DFT results

r²SCAN gives Na<sub>2</sub>LiCa<sub>6</sub>N<sub>3</sub>Se<sub>3</sub> (space group C2/m, no. 12) a mean atomic volume of 19.9 Å³ per atom.
r²SCAN predicts that Mg<sub>2</sub>Pb<sub>5</sub>S<sub>5</sub>Se<sub>2</sub> (space group Cm, no. 8) has a mean atomic volume of 24.9 Å³ per atom.
r2SCAN+D3(BJ) gives SbTeSe<sub>4</sub> (space group C2, no. 5) a mean atomic volume of 26.9 Å³ per atom.
PBEsol predicts that Pt<sub>2</sub>BiN<sub>3</sub> (space group P2<sub>1</sub>, no. 4) has a mean atomic volume of 15.1 Å³ per atom.
rev-vdW-DF2 predicts that NbPtS<sub>2</sub>Se<sub>2</sub> (space group Pm, no. 6) (at a pressure of 1 GPa) has a mean atomic volume of 19.8 Å³ per atom.
rSCAN gives GeZrO<sub>3</sub> (space group R3m, no. 160) a mean atomic volume of 14.2 Å³ per atom.
PET-OMAD-S+D3(BJ) (machine-learned potential) predicts that NaHf2N3 (space group P-3m1) has a mean atomic volume of 12.0 Å³ per atom.
rigid-ion Morse (force field) predicts that Ca<sub>2</sub>SnO<sub>4</sub> (space group Pbam, no. 55) (biaxially strained by +2% in the (100) plane) has a mean atomic volume of 13.5 Å³ per atom. As measured, unstrained Ca2SnO4 (Pbam) has a volume of 13.02 Å³/atom (diffraction).
r2SCAN+rVV10 gives Ni2AuCuIn2 (space group P-6m2) a mean atomic volume of 15.4 Å³ per atom.
HSE06 gives SiO2 (space group Ama2) (at 4 GPa) a mean atomic volume of 13.7 Å³ per atom. Experimentally, SiO2 (P3221) at ambient pressure has a volume of 13.03 Å³/atom (diffraction).
PET-OMat-S (machine-learned potential) predicts that HfTiPd<sub>4</sub> (space group Pmma, no. 51) (remark: doubtful: it relaxed to a cell whose proportions differ from the given one's by over 8%) has a mean atomic volume of 16.4 Å³ per atom.
r2SCAN+D3(BJ) gives Ag<sub>2</sub>TiCl<sub>6</sub> (space group R-3, no. 148) a mean atomic volume of 22.5 Å³ per atom.
PET-OMat-S (machine-learned potential) predicts that BaSiS3 (space group C2/m) has a mean atomic volume of 26.3 Å³ per atom.
PBEsol predicts that ferroelectric LiNbO<sub>3</sub> (space group R3c, no. 161) has a mean atomic volume of 10.5 Å³ per atom. Experiment gives it a volume of 10.55 Å³/atom (diffraction).
HSE06 predicts that Ti2C (space group P-3m1) has a mean atomic volume of 13.1 Å³ per atom.
MACE-MPA-0 (machine-learned potential) predicts that Pb<sub>2</sub>Cd<sub>2</sub>SSe<sub>3</sub> (space group R3m, no. 160) has a mean atomic volume of 33.6 Å³ per atom.